formula; space group; case; method; remark; result; lab value
L21 Rh₂MnGe; -; -; r²SCAN; -; "crystallographic density Dx 10.07 g cm⁻³; energy above the lowest-energy combination of other phases -31 meV atom⁻¹; energy of cohesion 5.08 eV/atom; total density of states (TDOS) at EF 0.28 per eV per atom"; -
(HS₂O₇)(N₂S₃); P1̄, no. 2; -; r2SCAN+D4; -; "crystallographic density Dx 2.31 g cm⁻³; energy above the lowest-energy combination of other phases 134 meV atom⁻¹"; -
VO; Cmcm, no. 63; -; r²SCAN; -; average volume per atom 9.8 Å^3/atom; VO (Fm-3m): volume 8.57 Å³/atom (diffraction)
Cs3Co4O12; P-6m2; -; r²SCAN; -; formation energy from the elements -1.00 eV/atom; -
BePO₃F; R3, no. 146; compare: mixture; PBEsol; -; "GGA-PBEsol atomic volume 17.83 Å^3/atom; PBEsol formation energy -2.584 eV/atom"; -
KTl₂MoF₆; Fm3̄m, no. 225; -; r²SCAN; -; average volume per atom 18.5 Å^3/atom; volume 18.09 Å³/atom (diffraction)
NaMnSe2; C2/m; -; r²SCAN; -; magnetic moment 0.00 Bohr magnetons per atom; -
TbOs₂SiB; I4mm, no. 107; -; PBE; 4f moments left out; magnetic moment 0.00 Bohr magnetons per atom; -